DFT results

Q: What does r2SCANh give for triclinic WO3 in P-1?
A: The static relative permittivity is 44.6.
When WO3 (P21/c) is measured, the static permittivity is 300.

Q: What does r2SCAN+U give for Sr3WO6 in P21/c?
A: The enthalpy of formation is -2.98 eV per atom.

Task: estimate the r²SCAN result for SnSiO4 in P-1.
Answer: shear modulus 65 GPa and Young's modulus of elasticity 160 GPa

Q: What does r2SCAN, from the optical spectrum give for Cs2GaO2 in Ibam (wavelength: 555, thickness: 200)?
A: The intraband plasma frequency is 1.67 eV.

Q: What does r2SCAN+U give for Cs7TlNi8Cr12O48 in R3?
A: The enthalpy of formation is -1.75 eV per atom.

Q: What does strained cells' levels (r2SCAN, without spin-orbit coupling) give for Cu2CdSiTe2S2 in C2?
A: The electron deformation potential is 6.0 eV.

Q: What does r2SCANh give for BaSrW2O2N4 in Pc?
A: The static relative permittivity is 25.5.

Task: estimate the r2SCAN, at 300 K with vibrations result for TcMn3Si4 in R3.
Answer: phonon-corrected volume V at 300 K from the r2SCAN meta-GGA 12.68 A^3/atom

Task: estimate the r2SCAN+U result for Ba2ZnMoO6 in Fm-3m.
Answer: shear modulus 63 GPa and Young's modulus of elasticity 164 GPa

Task: estimate the r2SCAN+DMFT at 600 K with no U on the anions result for Nb6V3O11 in C2/m (double counting: following, bands: r2scan, kelvin: 600, wavelength: 633).
Answer: reflectance at a wavelength of 633 nm from dynamical mean-field theory 38 %, α(633 nm) from DMFT 21.2 per μm, DMFT absorption onset (α = 5 μm⁻¹) in the insulating state 1.4 eV and DMFT solar absorptance of an insulating film 200 nm thick 75 %

Q: What does r2SCAN+rVV10 give for Ti4SnTe in I4mm?
A: The crystallographic density Dx is 6.37 g cm⁻³, the ΔE vs. competing phases is 55 meV atom⁻¹, the energy of cohesion is 4.71 eV per atom and the D(EF) is 0.57 per eV per atom.

Task: estimate the r²SCAN result for Rb2Na2Sn2Sb2BrCl in R3m.
Answer: volume 33.7 A^3/atom

Q: What does r2SCAN+U, with HSE06's ε∞ give for Na4CaFe3(PO4)4 in P-1?
A: The static relative permittivity is 11.7.

Q: What does r²SCAN give for LiAlSi3C4 in Pmn21?
A: The crystallographic density Dx is 3.05 g cm⁻³, the ΔE vs. competing phases is 141 meV atom⁻¹ and the energy of cohesion is 5.65 eV per atom.

Q: What does r2SCAN+rVV10 give for GeSe in C2/m?
A: The volume is 26.3 A^3/atom.
Experimentally, GeSe (Pnma) has a volume of 22.91 Å³/atom (diffraction).

Task: estimate the r²SCAN result for Mg4Zr3N7 in R3.
Answer: bulk modulus K 185 GPa